DFT results

With r²SCAN+rVV10, we obtain for BP (P6_3/mmc) a mean atomic volume of 16 Å³ per atom. As measured, BP (F-43m) has a volume of 11.77 Å³/atom (diffraction).
With r²SCAN, we obtain for Si8C5Ge3 (Cm) (-1.2% uniaxial strain along [001]) a mean atomic volume of 14 Å³ per atom.